First-principles data

Crystal, Symmetry, System, experiment, Theory, Remark, Result
W₂MoReSe₈, "P3m1, No. 156", -2% uniaxial deformation along [11̄00], -, PBE+D3(BJ), -, mean strain normal to the load axis 0.356 %
Pb₃Si₃WO₁₂, "R3, No. 146", -, -, CHGNet 0.3.0 (machine-learned potential), -, volume 17.1 A^3/atom
MgIn2Se4, Fd-3m, -, -, PBE, -, computed band gap 0.75 eV
CaCo₃Mn₄O₁₂, "Im3̄, No. 204", -, -, r²SCAN, -, maximum spin magnetic moment on a single atom 3.470 μB
SnSi₅C₆, "P31m, No. 157", -, -, PBE, -, me* 0.40 m_e
ordered Hf₀.₅Ti₀.₅O₂, "P4̄m2, No. 115", at 20 gigapascals, "Hf0.5Ti0.5O2 (orthorhombic, Pbcn): optical gap 3.42 eV (film, as deposited, indirect allowed transition, XPS Hf:Ti 0.48:0.52, optical absorption)", PBE, -, computed band gap 2.42 eV
Ba₂SnPbO₆, "Fm3̄m, No. 225", -, -, PBEsol, -, cell length a 8.400 angstrom; calculated density 7.805 g cm⁻³; mean nearest-neighbour distance 2.246 angstrom; min. O–1NN distance 2.054 angstrom; d_max from O to its first coordination shell 2.147 angstrom
MoS₃ (molybdenum trisulfide), "Imma, No. 74", -, -, PET-OMAD-S (machine-learned potential), -, volume 18.5 A^3/atom
ZrNb₃N₄, "R3̄m, No. 166", -, -, PET-MAD-S 1.6 (machine-learned potential), -, lowest q = 0 optical phonon frequency ν_opt (minus sign if imaginary) -136.0 cm-1
Pb₂MgIrO₆, "Fm3̄m, No. 225", -, -, MACE-MPA-0 (machine-learned potential), -, heat of formation -1.39 eV atom⁻¹
β-iron monoboride, "Pnma, No. 62", ↑↓↑↓ spin stacking of (010) planes, FeB (Pnma): density 6.75 g/cm³, PBE, -, calculated density 6.955 g cm⁻³; mean nearest-neighbour distance 1.965 angstrom
V3Se4, C2/m, +1% biaxial strain in the (001) plane, -, PBEsol, -, computed band gap 0.00 eV
Sc₃In₃GaN₇, "R3m, No. 160", +0.75% biaxial strain parallel to (0001), -, PET-OMAD-S (machine-learned potential), -, E_strained − E_unstrained 1.732 meV atom⁻¹; direction-averaged in-plane stress σip (positive for tension) 3.175 GPa
Hf₃V₂Se₁₀, "P3̄m1, No. 164", -, -, PBE+D3(BJ), -, heat of formation -1.03 eV atom⁻¹
AlBN2, P3m1, -, -, PBE, without LO-TO splitting, top zone-centre optical mode 1003 cm-1
Sr2HfZrO6, Pmna, -, -, SevenNet-l3i5 (machine-learned potential), -, Γ-point frequency of the computational cell's topmost phonon branch 788.1 cm-1; energy relative to the C2/m ordering 1.595 meV atom⁻¹
Sb, Im-3m, -, -, PBEsol, -, "near-Fermi-level density of states (DOS, window half-width ≈ 0.2 eV) 0.628 states/eV per atom; avg. Fermi velocity vF 14.13 10⁵ m/s"
BiSbS3, -, sheet, -, PBE+D3(BJ), -, E_vac − E_VBM 5.95 eV
Ga7AlN2As6, R3, -, -, PBEsol, -, calculated density 5.758 g cm⁻³; mean nearest-neighbour distance 2.139 angstrom; cell length a 9.263 angstrom; c 11.56 angstrom; ⟨d⟩ from the N site to its 4 NNs 1.982 angstrom
anatase-type zirconia, "I4₁/amd, No. 141", +2% biaxial strain parallel to (001), unstrained ZrO2 (P21/c): volume 11.74 Å³/atom (diffraction), BLYP, -, volume 15.2 A^3/atom
PdGe, Pmma, -, -, PBEsol, -, "near-Fermi-level density of states (DOS, window half-width ≈ 0.2 eV) 0.354 states/eV per atom"
NaCl-type lutetium nitride, -, -, volume 13.53 Å³/atom (diffraction), PBEsol, -, volume 13.1 A^3/atom
In₆PAs₂Sb₃, "Cm, No. 8", +0.5% biaxial strain parallel to (100), -, r²SCAN, -, d_max from In to its first coordination shell 3.248 angstrom; (100) out-of-plane strain -0.271 %
FePtNi6, Pmm2, +1% biaxial strain in the (001) plane, -, PBEsol, -, d_max from Fe to its first coordination shell 2.542 angstrom; (001) out-of-plane strain -0.907 %
calcite-type nickel carbonate, -, -, -, revTPSS, -, net magnetization 0.00 Bohr magnetons per atom
CrNb2CN2, Immm, -, -, PBEsol, -, net magnetization 0.33 Bohr magnetons per atom
MnSe, R-3m, -, -, PBE, -, maximum spin magnetic moment on a single atom 4.165 μB
TiCuSb, "P6₃/mmc, No. 194", -, -, vdW-DF, -, "near-Fermi-level density of states (DOS, window half-width ≈ 0.2 eV) 1.194 states/eV per atom"
ottemannite tin sesquisulfide, -, shear strain of +1.5% between the [010] and [001] directions, -, PBE, doubtful, me* 0.92 m_e
CoRuSi₄, "P4/mmm, No. 123", -, -, SevenNet-0 (machine-learned potential), -, elastic constant C11 136.9 GPa; elastic constant C12 166.0 GPa; elastic constant C13 162.6 GPa; elastic constant C33 256.8 GPa; elastic constant C44 37.08 GPa
B2NSb, Imm2, on the lattice of B2NAs, -, rev-vdW-DF2, -, mean nearest-neighbour distance 1.566 angstrom; ⟨d⟩ from the Sb site to its 3 NNs 1.993 angstrom
LiCr₃Fe₃P₄, "P6̄m2, No. 187", -, -, PBE, -, volume 11.8 A^3/atom